{"formula": "InGa3Sb4", "sg": "R3m, no. 160", "xc": "PET-OMat-S (machine-learned potential)", "formation energy from the elements [eV per atom]": -0.12}
{"formula": "NiAu4Cd", "sg": "P4/mmm, no. 123", "xc": "r2SCAN", "lowest Γ-point phonon frequency excluding acoustic modes (imaginary reported as negative) [cm-1]": 49.44}
{"formula": "CaRu2S4O2", "sg": "C2, no. 5", "xc": "MACE-MPA-0 (machine-learned potential)", "atomic volume [Å3/atom]": 17.1}
{"formula": "MgZr3N", "sg": "Pm-3m, no. 221", "case": "in the unit cell of MgTi3N", "xc": "PBEsol", "computed E_gap [eV]": 0.00}
{"formula": "Ba4Hf3O10", "sg": "I4/mmm, no. 139", "case": "under +2.25% shear between [100] and [001]", "xc": "r2SCAN", "lowest Γ-point phonon frequency excluding acoustic modes (imaginary reported as negative) [cm-1]": 51.95}
{"formula": "K2TeI4", "sg": "I4/mmm", "xc": "LDA", "remark": "without LO-TO splitting", "highest Γ-point phonon frequency [cm-1]": 143}
{"formula": "Ta2VC2Si", "sg": "I4mm, no. 107", "xc": "PET-MAD-S 1.6 (machine-learned potential)", "elastic modulus C44 [GPa]": 70.01, "Poisson's ratio (Voigt–Reuss–Hill average)": 0.276, "longitudinal wave speed c_L in a polycrystal [km s⁻¹]": 5.934, "aggregate shear-wave velocity V_S [km s⁻¹]": 3.299, "Debye temperature from elastic wave velocities [K]": 463.9}
{"formula": "K2SiF2Cl4", "sg": "C2/m, no. 12", "xc": "HSE06+BSE", "binding energy of the first direct exciton [eV]": 1.628, "lowest dipole-allowed exciton energy [eV]": 5.052, "BSE refractive index at 589 nm": 1.712}
{"formula": "BiNbO4", "sg": "Cmc21", "case": "+2.25% uniaxial strain along [010]", "observed": "BiNbO4 (P-1): optical gap = 3.36 eV (at an unstated temperature, by diffuse reflectance, on a polycrystal)", "xc": "MGGAC", "computed lowest direct bandgap [eV]": 3.152}
{"formula": "Mg2GeSiN4", "sg": "I-4, no. 82", "xc": "r2SCAN+D3(BJ)-ATM", "electron band mass [m_0]": 0.36}
{"formula": "2H-Ag", "case": "+1% isotropic strain within the (11-20) plane", "xc": "LDA", "remark": "without LO-TO splitting", "highest Γ-point phonon frequency [cm-1]": 192}
{"formula": "rocksalt MgSe", "observed": "electronic permittivity = 5.95 (rock-salt), refractive index = 2.44 (rock salt, at 589 nm)", "xc": "PBEsol", "average electronic part of the relative permittivity": 6.710, "static refractive index n(0) averaged over directions": 2.590, "birefringence (n_e − n_o)": 0.000}